According to rVV10, Hf2TiSe6 (space group #148) (+3% (0001) biaxial strain, out-of-plane dimension fixed) (remark: without LO-TO splitting) has a highest zone-center phonon of 208 cm⁻¹.
According to PET-MAD-S 1.6 (machine-learned potential), PbCaF4 (space group I41/amd) (remark: without LO-TO splitting) has a highest zone-center phonon of 353 cm⁻¹.
According to GGA-PBEsol, Ba3SrHf4O12 (space group #38) ((001) plane strained biaxially by +1.2%) (remark: without LO-TO splitting) has a highest zone-center phonon of 797 cm⁻¹.
According to r²SCAN, Nb5Mo3 (space group #123) ((100) plane strained biaxially by +2%) (remark: without LO-TO splitting) has a highest zone-center phonon of 239 cm⁻¹.
According to MACE-MPA-0 (machine-learned potential), CsNaOsO4 (space group #82) (keeping the RbNaOsO4 lattice) (remark: without LO-TO splitting) has a highest zone-center phonon of 860 cm⁻¹.
According to HSE, AuAl (space group #221) (keeping the PdAl lattice) (remark: without LO-TO splitting) has a highest zone-center phonon of 237 cm⁻¹.
According to SevenNet-0 (machine-learned potential), PtNiAl2 (space group #225) (remark: without LO-TO splitting) has a highest zone-center phonon of 206 cm⁻¹.
At the r²SCAN level, Cd3ZnSeTe3 (space group R3m) (-2.25% biaxial strain in the (10-10) plane) (remark: without LO-TO splitting) shows a highest zone-center phonon of 220 cm⁻¹.
According to GGA-PBEsol, Ru2Co2Ni (space group #10) ((001) plane strained biaxially by -1%) (remark: without LO-TO splitting) has a highest zone-center phonon of 282 cm⁻¹.
At the r²SCAN level, RbSbO2 (space group C2/c) (remark: without LO-TO splitting) shows a highest zone-center phonon of 626 cm⁻¹.
At the HSEsol level, Hf2Zr2O (space group P-3m1) (remark: without LO-TO splitting) shows a highest zone-center phonon of 448 cm⁻¹.
According to GGA-PBEsol, HfNb2TaC4 (space group #10) (remark: without LO-TO splitting) has a highest zone-center phonon of 699 cm⁻¹.
According to GGA-PBEsol, HfGe (space group #63) (remark: without LO-TO splitting) has a highest zone-center phonon of 242 cm⁻¹.
According to GGA-PBEsol, Ni5Al3 (space group #65) ((100) plane strained biaxially by +2%) (remark: without LO-TO splitting) has a highest zone-center phonon of 402 cm⁻¹.
At the GAM level, NaScH4 (space group Cmcm) (remark: without LO-TO splitting) shows a highest zone-center phonon of 1406 cm⁻¹.
According to HISS, SbSO (space group I4/mmm) (+2% uniaxial strain along [110]) (remark: without LO-TO splitting) has a highest zone-center phonon of 566 cm⁻¹.
At the r²SCAN+rVV10 level, TaGa2F8 (space group #12) (remark: without LO-TO splitting) shows a highest zone-center phonon of 723 cm⁻¹.
At the GGA-PBEsol level, ordered SrBr0.75Cl1.25 (space group #6) (shear strain of +5.4% between the [100] and [010] directions) (remark: without LO-TO splitting) shows a highest zone-center phonon of 202 cm⁻¹.
According to GGA-PBEsol, TaZnNi (space group P63/mmc) (remark: without LO-TO splitting) has a highest zone-center phonon of 238 cm⁻¹.
According to GGA-PBEsol, CdGa4P4Se (space group #160) (remark: without LO-TO splitting) has a highest zone-center phonon of 367 cm⁻¹.
At the HSE level, Ag2HgSiS2Se2 (space group #42) (remark: without LO-TO splitting) shows a highest zone-center phonon of 488 cm⁻¹.
At the vdW-DF2 level, B20 NiSi (space group #198) (remark: without LO-TO splitting) shows a highest zone-center phonon of 312 cm⁻¹. When NiSi (Pnma) is measured, the highest zone-centre phonon is 398 cm⁻¹ (film, Raman scattering at room temperature).
At the r²SCAN level, NiAs-type TiS (-2.4% (10-10) biaxial strain, out-of-plane dimension fixed) (remark: without LO-TO splitting) shows a highest zone-center phonon of 383 cm⁻¹.
According to GGA-PBEsol, CsSnH (space group #40) (shear strain of +1.5% between the [010] and [100] directions) (remark: without LO-TO splitting) has a highest zone-center phonon of 1522 cm⁻¹.